We ran r2SCAN+rVV10 on CuAlCr2Te4 [I-4] and found that its formation energy from the elements is -0.25 eV per atom.
When CaCN2 (calcium cyanamide) [No. 140] is calculated with AFQMC on cohesion (with the RPA's size correction), the AFQMC cohesive energy is 5.64 eV per atom and the correlation fraction of the cohesive energy (E_coh^corr/E_coh) is 38 %.
When LuRhAl [No. 62] is calculated with DFT (r2SCAN), the density ρ is 9.30 g/cm3, the energy relative to competing phases is -51 meV per atom, the cohesion energy is 5.44 eV per atom and the density of states at the Fermi level is 0.49 per eV per atom.
When Ca5Pb3 [No. 193] is calculated with DFT (PBE), the cell volume per atom is 33.7 Å^3/atom.
We ran DFT (r2SCAN) on ScAg2Al [No. 225] and found that its magnetization M is 0.00 μ_B/atom.
When Li2BaGeS4 [I-42m] is calculated with DFT (PBEsol), the cell volume per atom is 21.8 Å^3/atom.
We ran DFT (r2SCAN) on CsKAgF6 [No. 8] and found that its formation energy from the elements is -2.00 eV per atom.
When La2(CN2)NI [No. 65] is calculated with DFT (r2SCAN), the density ρ is 5.50 g/cm3, the energy relative to competing phases is -90 meV per atom and the cohesion energy is 5.84 eV per atom.
We ran r2SCAN+rVV10 on Ca(OH)2 (calcium hydroxide) [No. 15] and found that its cell volume per atom is 9.5 Å^3/atom. In experiments on Ca(OH)2 (P-3m1), the volume is 10.96 Å³/atom (diffraction).
When PtBiSb [No. 29] is calculated with r2SCAN+rVV10, the computed electronic band gap is 0.00 eV.
We ran DFT (PBE) on Nb2Os4Si3 [No. 46] and found that its density ρ is 12.99 g/cm3, its energy relative to competing phases is 126 meV per atom, its cohesion energy is 7.15 eV per atom and its density of states at the Fermi level is 0.50 per eV per atom.
We ran r2SCAN+rVV10 on Mg2CrV2O6 [No. 5] and found that its largest local moment is 2.34 Bohr magnetons, its magnetisation μ_0M is 0.22 T and its energetic preference for ferromagnetism over the lowest-lying alternative ordering is -94.1 meV per magnetic atom.
When NaBSe2 [No. 12] is calculated with DFT (r2SCAN), the bulk modulus B is 12 GPa.
When CsTl4Br5 [No. 12] is calculated with hybrid DFT (HSE06), the computed minimum direct band gap is 3.15 eV.
We ran hybrid DFT (HSE06) on V2OSe2 [No. 139] and found that its electronic band gap at the HSE06 level is 0.64 eV.
We ran DFT (r2SCAN) on RbOsO3 [No. 194] and found that its formation energy from the elements is -1.43 eV per atom.